Simulation summary

Q: What does PBE+U give for RbGd2CuSe4 (Cmcm)?
A: The lattice constant a is 4.185 Å, the lattice constant b is 14.47 Å and the lattice constant c is 14.54 Å.
Experiment gives it a = 4.157, b = 14.227, c = 14.409 Å (153 K, diffraction, on the paper's own axes).

Q: What does PBE+U give for Ba3RuFeO6 (R-3c)?
A: The lattice constant a is 10.27 Å and the lattice constant c is 11.31 Å.

Task: estimate the PBEsol result for trigonal Co1 Fe1 Ni1 (P3m1, no. 156) (+2% uniaxial strain along [0001]).
Answer: lattice constant a 2.447 Å, lattice constant c 6.219 Å, density 8.934 g/cm³, mean distance to the nearest neighbour 2.447 Å, shortest distance from Co to its first shell of neighbours 2.447 Å and longest distance from Co to its first shell of neighbours 2.531 Å

Q: What does LDA give for A15 Mo3Pt (Pm-3n)?
A: The lattice constant a is 4.937 Å, the density is 13.33 g/cm³ and the mean distance to the nearest neighbour is 2.541 Å.
When it is measured, a = 4.987 Å (diffraction).

Task: estimate the PBEsol result for orthorhombic Fe1 Nb1 O4 (Cmmm, no. 65) (remark: not the ground state).
Answer: lattice constant a 6.523 Å, lattice constant b 6.702 Å, lattice constant c 3.023 Å, density 5.346 g/cm³ and mean distance to the nearest neighbour 1.981 Å

Task: estimate the PBEsol result for TiRuO3 (R3c) (at 5 GPa).
Answer: lattice constant a 4.738 Å, lattice constant c 15.13 Å, density 6.670 g/cm³ and mean distance to the nearest neighbour 1.956 Å

Q: What does PBEsol give for perovskite RbMnF₃ (Pm3̄m, no. 221)?
A: The lattice constant a is 4.224 Å, the density is 4.349 g/cm³, the mean distance to the nearest neighbour is 2.287 Å, the shortest distance from Mn to its first shell of neighbours is 2.112 Å and the longest distance from Mn to its first shell of neighbours is 2.112 Å.
In experiments on RbMnF3 (Pm-3m), a = 4.24 Å and the density is 4.32 g/cm³ (perovskite).

Task: estimate the PBEsol result for triclinic Co1 Fe1 La2 O6 (P1̄, no. 2) (+1.5% uniaxial strain along [100]).
Answer: lattice constant a 5.457 Å, lattice constant b 5.387 Å, lattice constant c 5.403 Å, density 7.224 g/cm³, mean distance to the nearest neighbour 2.008 Å and shortest distance from O to its first shell of neighbours 1.898 Å

Q: What does PBE+D3(BJ) give for 2H-WSe₂ (-0.8% uniaxial strain along [1-100])?
A: The lattice constant a is 3.259 Å, the lattice constant c is 12.79 Å, the density is 9.604 g/cm³, the mean distance to the nearest neighbour is 2.528 Å, the shortest distance from W to its first shell of neighbours is 2.528 Å and the longest distance from W to its first shell of neighbours is 2.534 Å.
Measurements on unstrained WSe2 (2H, P63/mmc) find a = 3.282, c = 12.937 Å. Measurements on unstrained WSe2 (P63/mmc) find a density of 9.2 g/cm³.

Q: What does PBE give for hexagonal N4 Nb1 Ta1 Zr2 (P6̄m2, no. 187) (-0.75% biaxial strain in the (11-20) plane)?
A: The lattice constant a is 3.054 Å, the lattice constant c is 11.07 Å, the density is 9.452 g/cm³, the mean distance to the nearest neighbour is 2.219 Å, the shortest distance from Nb to its first shell of neighbours is 2.203 Å and the longest distance from Nb to its first shell of neighbours is 2.214 Å.

Q: What does PBE give for hexagonal ZnSe (-1% biaxial strain in the (0001) plane)?
A: The lattice constant a is 4.010 Å, the lattice constant c is 6.689 Å, the density is 5.148 g/cm³, the mean distance to the nearest neighbour is 2.469 Å, the shortest distance from Zn to its first shell of neighbours is 2.469 Å and the longest distance from Zn to its first shell of neighbours is 2.486 Å.
As measured, unstrained ZnSe (wurtzite, P63mc) has a = 3.98, c = 6.53 Å and a density of 5.266 g/cm³.

Task: estimate the PBEsol result for InGaN2 (R3m) (-1% uniaxial strain along [0001]).
Answer: lattice constant a 3.359 Å, lattice constant c 16.38 Å, density 6.616 g/cm³, mean distance to the nearest neighbour 1.987 Å, shortest distance from In to its first shell of neighbours 2.103 Å and longest distance from In to its first shell of neighbours 2.157 Å

Task: estimate the PBE result for orthorhombic Hf2 Nb1 O8 Zr1 (Pmm2, no. 25) (+1.5% uniaxial strain along [100]).
Answer: lattice constant a 3.649 Å, lattice constant b 3.565 Å, lattice constant c 10.40 Å, density 8.211 g/cm³, mean distance to the nearest neighbour 2.063 Å and shortest distance from Nb to its first shell of neighbours 2.035 Å

Task: estimate the PBE result for cotunnite-type SrH2 (Pnma).
Answer: lattice constant a 6.365 Å, lattice constant b 3.859 Å, lattice constant c 7.304 Å, density 3.319 g/cm³, mean distance to the nearest neighbour 2.477 Å and shortest distance from H to its first shell of neighbours 2.424 Å
In experiments on SrH2 (Pnma), a = 6.382, b = 3.874, c = 7.322 Å (powder X-ray diffraction, on the paper's own axes) and the density is 3.27 g/cm³ (distorted PbCl2 type).

Task: estimate the PBE result for a sheet of TiSn2S6.
Answer: lattice constant a 3.606 Å, lattice constant b 18.99 Å, mean distance to the nearest neighbour 2.516 Å and height between the outermost atoms 2.973 Å

Task: estimate the PBEsol result for 2H-CuAlO2 (P63/mmc) (-4.5% uniaxial strain along [0001]).
Answer: lattice constant a 2.892 Å, lattice constant c 10.78 Å, density 5.213 g/cm³, mean distance to the nearest neighbour 1.817 Å, shortest distance from Cu to its first shell of neighbours 1.790 Å and longest distance from Cu to its first shell of neighbours 1.790 Å
When unstrained CuAlO2 (P63/mmc) is measured, a = 2.863, c = 11.314 Å. When unstrained CuAlO2 (rhombohedral, R-3m) is measured, the density is 5.104 g/cm³ (X-ray).

Q: What does PBE give for ilmenite-type MnNiO3 (R-3) (+3% uniaxial strain along [1-100]) (remark: not the ground state)?
A: The lattice constant a is 5.060 Å, the lattice constant c is 13.53 Å, the density is 5.474 g/cm³, the mean distance to the nearest neighbour is 1.940 Å, the shortest distance from Mn to its first shell of neighbours is 1.916 Å and the longest distance from Mn to its first shell of neighbours is 1.965 Å.
Measurements on unstrained MnNiO3 (ilmenite, R-3) find a = 4.905, c = 13.582 Å.

Q: What does PBEsol give for hexagonal Na₃Sb (-1.5% biaxial strain in the (0001) plane)?
A: The lattice constant a is 5.224 Å, the lattice constant c is 9.463 Å, the density is 2.832 g/cm³, the mean distance to the nearest neighbour is 3.084 Å, the shortest distance from Sb to its first shell of neighbours is 3.016 Å and the longest distance from Sb to its first shell of neighbours is 3.405 Å.
In the lab, unstrained Na3Sb (Na3As type, P63/mmc) shows a = 5.355, c = 9.496 Å and a density of 2.67 g/cm³.

Q: What does PBEsol give for orthorhombic Mo6 W1 (Fmmm, no. 69)?
A: The lattice constant a is 3.132 Å, the lattice constant b is 4.433 Å, the lattice constant c is 31.06 Å, the density is 11.70 g/cm³, the mean distance to the nearest neighbour is 2.712 Å and the shortest distance from Mo to its first shell of neighbours is 2.711 Å.

Task: estimate the rev-vdW-DF2 result for h-BN (P63/mmc) (-1% uniaxial strain along [1-100]).
Answer: lattice constant a 2.493 Å, lattice constant c 6.544 Å, density 2.326 g/cm³, mean distance to the nearest neighbour 1.438 Å, shortest distance from B to its first shell of neighbours 1.438 Å and longest distance from B to its first shell of neighbours 1.446 Å
Experiment gives unstrained BN (hexagonal, P63/mmc) a = 2.51, c = 6.69 Å (293 K). Experiment gives unstrained BN (hexagonal, h-BN, P63/mmc) a density of 2.279 g/cm³ (X-ray density).

Q: What does PBE+U give for monoclinic Ca2 Ni9 O13 (C2/m, no. 12)?
A: The lattice constant a is 9.858 Å, the lattice constant b is 3.023 Å, the lattice constant c is 16.50 Å and the β of the conventional cell is 99.30 °.

Q: What does PBEsol give for AgCuAl2 (P-6m2)?
A: The lattice constant a is 2.850 Å, the lattice constant c is 8.389 Å, the density is 6.344 g/cm³, the mean distance to the nearest neighbour is 2.610 Å, the shortest distance from Al to its first shell of neighbours is 2.552 Å and the longest distance from Al to its first shell of neighbours is 2.850 Å.

Task: estimate the PBE result for ZrTiN2 (P4/mmm).
Answer: lattice constant a 3.147 Å, lattice constant c 4.429 Å, density 6.326 g/cm³, mean distance to the nearest neighbour 2.215 Å, shortest distance from Ti to its first shell of neighbours 2.215 Å and longest distance from Ti to its first shell of neighbours 2.225 Å

Q: What does PBEsol give for monoclinic Al2 O6 Sc1 Y1 (P2₁/c, no. 14) (at 5 GPa)?
A: The lattice constant a is 5.153 Å, the lattice constant b is 5.166 Å, the lattice constant c is 9.586 Å, the density is 4.305 g/cm³, the mean distance to the nearest neighbour is 1.835 Å and the shortest distance from O to its first shell of neighbours is 1.749 Å.

Task: estimate the PBE+D3(BJ) result for WMoSe4 (P-6m2) (+2.4% biaxial strain in the (0001) plane).
Answer: lattice constant a 3.358 Å, lattice constant c 12.64 Å, density 8.012 g/cm³, mean distance to the nearest neighbour 2.548 Å, shortest distance from Se to its first shell of neighbours 2.544 Å and longest distance from Se to its first shell of neighbours 2.551 Å

Q: What does PBE give for orthorhombic Ga1 Mn1 Si3 Ti2 (Cmcm, no. 63)?
A: The lattice constant a is 3.626 Å, the lattice constant b is 30.79 Å and the lattice constant c is 3.614 Å.

Task: estimate the PBE result for YTi2Sn2Sb (P4mm) (at 2 GPa).
Answer: lattice constant a 4.241 Å, lattice constant c 8.065 Å, density 6.224 g/cm³, mean distance to the nearest neighbour 2.958 Å and mean distance from the Sn site to its first shell of neighbours 2.982 Å

Q: What does r2SCAN+D3(BJ) give for 1T-SnSe2 (P-3m1)?
A: The lattice constant a is 3.826 Å, the lattice constant c is 6.222 Å, the density is 5.824 g/cm³, the mean distance to the nearest neighbour is 2.712 Å, the shortest distance from Sn to its first shell of neighbours is 2.712 Å and the longest distance from Sn to its first shell of neighbours is 2.712 Å.
Measurements on it find a = 3.811, c = 6.137 Å (powder X-ray diffraction) and a density of 6.01 g/cm³ (trigonal).

Q: What does PBE give for Li2MnCoAs2 (P-4m2) (-2.4% biaxial strain in the (001) plane)?
A: The lattice constant a is 3.725 Å, the lattice constant c is 6.369 Å, the density is 5.217 g/cm³, the mean distance to the nearest neighbour is 2.504 Å and the longest distance from Co to its first shell of neighbours is 2.842 Å.

Q: What does PBE+D3(BJ) give for rhombohedral As1 Ge1 P1 Zn1 (R3m, no. 160) (at 2 GPa)?
A: The lattice constant a is 3.894 Å, the lattice constant c is 18.94 Å, the density is 4.885 g/cm³, the mean distance to the nearest neighbour is 2.332 Å and the mean distance from the Zn site to its 3 nearest neighbours is 2.295 Å.

Q: What does PBE give for tetragonal Al5 Au1 W2 (P4/mmm, no. 123) (at 15 GPa)?
A: The lattice constant a is 3.794 Å, the lattice constant c is 8.031 Å, the density is 10.05 g/cm³, the mean distance to the nearest neighbour is 2.683 Å, the shortest distance from Al to its first shell of neighbours is 2.683 Å and the longest distance from Al to its first shell of neighbours is 2.782 Å.

Q: What does PBEsol give for Nb₂AlC MAX phase (P6₃/mmc, no. 194) (+2% biaxial strain in the (11-20) plane)?
A: The lattice constant a is 3.127 Å, the lattice constant c is 14.12 Å, the density is 6.348 g/cm³, the mean distance to the nearest neighbour is 2.355 Å, the shortest distance from Nb to its first shell of neighbours is 2.171 Å and the longest distance from Nb to its first shell of neighbours is 2.195 Å.
In the lab, unstrained Nb2AlC (P63/mmc) shows a = 3.107, c = 13.888 Å (polycrystal, aluminium-poor samples) and a density of 6.44 g/cm³ (ceramic).